Simulation summary

DFT-LDA predicts that a Re dopant on a Mo site (ReMo) in ordered Mo$_{0.5}$W$_{0.5}$S$_{2}$ (P$\bar{6}$m2, hexagonal) (under -1% of biaxial strain in the (0001) plane, 1 in 4) (remark: doubtful) has a net spin moment of the cell of 0.004 μB and a largest spin moment on one atom of 0.002 μB. DFT (PBE) gives SnPbSi$_{2}$Ge$_{4}$ (Cm, monoclinic) a density of 5.310 g/cm³, a mean distance to the nearest neighbour of 2.500 Å, a lattice constant a of 13.90 Å, a lattice constant b of 4.182 Å, a lattice constant c of 7.342 Å and a β of the conventional cell of 99.63 °. MACE-MPA-0 (machine-learned potential) predicts that the wurtzite boron nitride(11$\bar{2}$0) surface (3.8 Å film) has a surface energy of 2.4 J/m2. DFT (r2SCAN) predicts that the CoPtCu(11$\bar{2}$0) surface (P3m1, trigonal) (6.6 Å film) has a work function of 4.7 eV. SevenNet-0 (machine-learned potential) predicts that TiTaW$_{2}$ (P$\bar{3}$m1, trigonal) has an energy of formation of -0.2 eV/atom. r²SCANh predicts that W$_{4}$S$_{3}$Se$_{3}$Te$_{2}$ (P3m1, trigonal) has a theoretical widest gap near the Fermi level of 0.931 eV and a theoretical gap between filled and empty levels of 0.931 eV. PET-MAD-S 1.6 (machine-learned potential) gives GaB$_{2}$Al$_{3}$N$_{6}$ (P31m, trigonal) a volume of 9 Å³/atom. DFT (PBEsol) predicts that mercury on the gallium site in Al2GaInN4 (No. 6) (1 of 4 replaced) has a substitution energy of 4.5 eV. DFT (r2SCAN) gives the neutral Sn vacancy (VSn) (next to 1 Ge and 3 Sn) in ordered Sn$_{0.5}$Ge$_{0.25}$Si$_{0.25}$ (P3m1, trigonal) (32-atom cell) a mean outward shift of the defect site's first shell of neighbours of -0.541 Å and a largest shift of a host atom of 0.586 Å. DFT (PBE) predicts that the indium monotelluride(101) surface (I4/mcm, tetragonal) (5.4 Å film) (remark: doubtful: it includes the strain energy of another functional's geometry) has a surface energy of 0.1 J/m2. PW91 gives a Hg dopant on an In site (HgIn) (site 1 of 2) in In$_{2}$Ga$_{2}$Se$_{3}$Te (P3m1, trigonal) (1 in 8) a theoretical widest gap near the Fermi level of 0.233 eV and a theoretical gap between filled and empty levels of 0.000 eV. DFT (PBEsol) predicts that Ca$_{2}$Si$_{2}$As$_{2}$PBr$_{3}$ (Cm, monoclinic) has a mean distance from As to its nearest neighbour of 2.395 Å and a mean distance from P to its nearest neighbour of 2.181 Å. PBE+D3(BJ) gives a sheet of CaH2O2 (P-3m1) (1 layer) an ionization energy of 4.9 eV. When MoO3 (Pnma) is measured, the electron affinity is 6.4 eV. DFT (r2SCAN) predicts that a free-standing 2D crystal of molybdic oxide-II (P2$_{1}$/m, monoclinic) (1 layer) has an electron affinity of 6.9 eV. DFT (PBE) predicts that OsAgS$_{3}$ (R3c, rhombohedral) has a density of states within about 0.4 eV of the Fermi level of 0.713 states/eV per atom. DFT-LDA gives a free-standing 2D crystal of Sb$_{2}$SeTe$_{2}$ (R3m, rhombohedral) (2 layers) (remark: doubtful) an ionization energy of 4.7 eV. As measured, LaCuOSe (P4/nmm) has a volume of 18.19 Å³/atom (diffraction). MACE-MPA-0 (machine-learned potential) gives LaCuOSe (P4/nmm) a volume of 18 Å³/atom. r²SCAN+SOC predicts that a substitutional Sb impurity at the Nb site (Sb_Nb) (next to 2 C and 4 N) in Nb2WCN2 (Amm2, orthorhombic) (1 of 10 replaced) has a density of states within about 0.4 eV of the Fermi level of 0.118 states/eV per atom. DFT (r2SCAN) gives the face-centered cubic platinum(110) surface (5.6 Å film) a density of states within about 0.2 eV of the Fermi level of 1.813 states/eV per atom. SevenNet-0 (machine-learned potential) predicts that Ti$_{2}$TaPd$_{3}$SiGe$_{2}$ (Pm, monoclinic) has a shear modulus (Hill average) of 29.55 GPa, a Young's modulus (Hill average) of 83.15 GPa, a highest zone-centre vibration of the computed cell of 339.2 cm⁻¹, an energy of mixing from Ti2TaPd3Ge3 and Ti2TaPd3Si3 in the Amm2 structure of 2.376 meV/atom, a Poisson's ratio (Hill average) of 0.407 and a longitudinal speed of sound in a polycrystal of 4.569 km/s. rSCAN gives GeSi$_{4}$C (Cm, monoclinic) a density of states within about 0.2 eV of the Fermi level of 0.050 states/eV per atom. DFT (PBE) predicts that the neutral O vacancy (VO) (site 2 of 2) in MgC$_{4}$H$_{4}$O$_{4}$ (C2, monoclinic) (26-atom cell) has a theoretical widest gap near the Fermi level of 2.584 eV and a theoretical gap between filled and empty levels of 2.584 eV. In experiments on bulk PbI2 (P-3m1), the band gap is 2.5 eV. DFT (PBE) predicts that the lead diiodide(001) surface (P4$_{2}$/mnm, tetragonal) (9.5 Å film) has a theoretical smallest direct gap of 2.223 eV. DFT (r2SCAN) gives Ba2ZrSnO6 (P4/mmm) (remark: doubtful: it includes the strain energy of another functional's geometry) an energy of formation of -3.1 eV/atom. LAK predicts that Al5In3Ga2As10 (Pm) has a mean electron mass of 0.10 m_e. DFT (PBE) gives the Cs$_{3}$HBr$_{2}$(11$\bar{2}$0) surface (P$\bar{6}$m2, hexagonal) (7.3 Å film) an ionization energy of 3.5 eV. DFT (r2SCAN) gives the La$_{2}$Ni$_{2}$In(100) surface (P4/mbm, tetragonal) (7.5 Å film) a work function of 2.6 eV. PET-MAD-S 1.6 (machine-learned potential) predicts that the nickel disilicide(111) surface (Fm$\bar{3}$m, cubic) (15.6 Å film) has a surface energy of 1.3 J/m2. DFT (PBEsol) gives a Bi dopant on a Ti site (BiTi) in Ba$_{2}$TiSnO$_{6}$ (Amm2, orthorhombic) (1 in 4) a substitution energy of 7.2 eV. DFT (PBE) gives a Hg dopant on an In site (HgIn) in ordered Sc$_{0.75}$In$_{0.25}$N (I4/mmm, tetragonal) (1 in 4) (remark: doubtful) a net spin moment of the cell of 0.202 μB and a largest spin moment on one atom of 0.033 μB. DFT (PBEsol) predicts that the wurtzite-derived zinc silicon nitride(010) surface (12.5 Å film) has a theoretical smallest direct gap of 2.784 eV. DFT (r2SCAN) predicts that the Mg$_{2}$ZnSi$_{2}$(001) surface (P2/c, monoclinic) (13.3 Å film) has a density of states within about 0.2 eV of the Fermi level of 0.114 states/eV per atom.